DFT results

CdCrS2 (R3m, No. 160) by PET-OMat-S (machine-learned potential) → lowest optical-branch frequency at the BZ center (negative for an imaginary mode) 40.26 cm^-1
AlBP2 (C2/m) by rev-vdW-DF2 → density of states within about 0.2 eV of the Fermi energy 0.258 states/eV per atom
CaCr2As2O10 (Fddd, No. 70) by PBE+U → magnetization M 0.3 μB/atom
A7 elemental antimony by r²SCAN (remark: doubtful) → density of states within about 0.2 eV of the Fermi energy 0.053 states/eV per atom, energy per atom referenced to the Pm-3m structure -80.26 meV per atom
cubic perovskite potassium magnesium hydride, (001) in-plane biaxial strain of -0.75% by PBE+D3 → total energy per atom referenced to zero strain 0.344 meV per atom, mean in-plane stress σ_∥ (positive = tensile) -0.589 GPa
Cd4SSe3 (Cm, No. 8), +2% uniaxial strain parallel to [010] by Stillinger-Weber (force field) → total energy per atom referenced to zero strain 2.820 meV per atom, longitudinal stress in uniaxial tension (+) or compression (−) 1.674 GPa
molybdenum(IV) telluride, 2D sheet by Stillinger-Weber (force field) → in-plane ⟨Y_2D⟩ 80.32 N/m
Na5LiS6 (Amm2, No. 38), external pressure of 1 GPa by WC → calculated bandgap 0.6 eV
AlB2N2Sb (Cm, No. 8) by revPBE+D3(BJ) (remark: doubtful: it relaxed to a cell whose proportions differ from the given one's by over 8%) → hole conductivity effective mass (directional harmonic mean) 0.207 m_e
Ag2Mn3BiO8 (R-3m, No. 166) by PBE+U → magnetization M 0.7 μB/atom
Pd4GeSi (P-6m2) by PET-OMat-S (machine-learned potential) → mean atomic volume 15 Å³/atom
Ge5Si3 (Cm, No. 8), +4.5% uniaxial strain parallel to [100] by PBEsol → longitudinal stress in uniaxial tension (+) or compression (−) 6.317 GPa
PdPt3Ge2Si2 (Pm, No. 6), lattice parameters set to PdNi3Ge2Si2 values by rev-vdW-DF2 → density of states within about 0.2 eV of the Fermi energy 0.219 states/eV per atom
antifluorite dimagnesium plumbide, lattice parameters set to Mg2Sn values by PBEsol → polycrystalline longitudinal sound velocity 3.798 km s⁻¹, polycrystalline shear wave velocity 2.126 km s⁻¹, Debye temperature from elastic constants 239.4 K; vs experiment: unstrained Mg2Pb (Fm-3m): Debye temperature 244 K (300 K)
Mn3Ni9Ga4 (P4/mmm, No. 123), (001) in-plane biaxial strain of -0.8% by PBE → mean atomic volume 12 Å³/atom
KNaI2 (R-3m, No. 166), (0001) in-plane biaxial strain of -1.5% by PET-MAD-S 1.6 (machine-learned potential) → mean atomic volume 38 Å³/atom
InGaNSb (Pmm2, No. 25) by rev-vdW-DF2 → mean atomic volume 22 Å³/atom
SnSi2O6 (C2, No. 5) by PBEsol → electron band mass 0.56 m_e
TaSe2, sheet, -1% uniaxial strain in its plane, at right angles to a shortest lattice vector by PBEsol (remark: without LO-TO splitting) → maximum zone-center phonon frequency (no LO-TO splitting) 261 cm^-1
As2O5 (Fdd2) by LDA → electron band mass 0.65 m_e
defect chalcopyrite cadmium selenogallate by r²SCAN → electron band mass 0.16 m_e; vs experiment: electron mass 0.14 m_e (single crystal, 13 K, analysis of measured exciton spectra)
molybdenum(IV) selenide, 2D sheet by Stillinger-Weber (force field) (remark: without LO-TO splitting) → maximum zone-center phonon frequency (no LO-TO splitting) 403 cm^-1
Mg2ZnSi2 (P2/c, No. 13) by PBEsol → formation energy from the elements 0.1 eV per atom
rock-salt sodium hydride, (001) in-plane biaxial strain of +0.5% by HSE06@PBE → calculated bandgap 4.8 eV